Simulation summary

crystal & symmetry & system & method & computed lowest direct band-gap energy E_dir [eV] & experimental value \\
\hline
Rh2O3 & R-3c & - & LDA & 0.890 & Rh2O3 (III, Pbca): band gap 1.2 eV \\
GeS (11-20) & R3m & 22.6 Å thick film & LAK & 0.805 & bulk GeS (Pnma): smallest direct gap 1.6 eV (single crystal, room-temperature absorption) \\
HfZrO4 & Pmmn & - & PBE & 4.241 & - \\
3R-S2W & - & 2D sheet, 2-layer & r2SCAN & 1.969 & bulk S2W (3R, R3m): smallest direct gap 2.06 eV (77 K, A exciton transition energy, exciton binding not added) \\
BiSb (11-20) & R3m & 8.8 Å thick film & HSE06 & 0.576 & - \\
2H epsilon-GaSe & - & 2D sheet, 4-layer & MS2 & 1.553 & bulk GaSe (2H epsilon layered hexagonal, P-6m2): smallest direct gap 2.02 eV (300 K, optical absorption) \\
N2OSiTi (010) & Cc & 5.8 Å thick film & TPSS & 2.047 & - \\
hexagonal Na3Sb & P63/mmc & - & HSE06 & 1.083 & band gap 1.1 eV (α) \\
ordered ZnS0.8Se0.2 (100) & Imm2 & 5.7 Å thick film & r2SCAN & 2.878 & - \\
perovskite CdO3Sn (001) & - & 8.3 Å thick film & LAK & 1.157 & bulk CdO3Sn (Pnma): optical gap 3.0 eV (at an unstated temperature) \\
InS & R3m & 2D sheet, 2-layer & PBE+D3(BJ) & 1.412 & bulk InS (β, orthorhombic): smallest direct gap 2.58 eV \\
AsIn3PSb & Imm2 & - & HSE06 & 0.499 & - \\
4H-Ge (10-10) & - & hydrogen-terminated film, 13.9 Å thick & LDA & 0.524 & - \\
cubic AsB (110) & - & 13.5 Å thick film & PBE0@PBE & 2.998 & bulk AsB (zinc blende, F-43m): smallest direct gap 4.12 eV (300 K, spectroscopic ellipsometry) \\
ordered Si0.5Ge0.5 (001) & Pmma & hydrogen-terminated film, 5.5 Å thick & HSEsol & 2.659 & - \\
AgBaBi (11-20) & P63/mmc & 9.8 Å thick film & HSE06 & 0.853 & - \\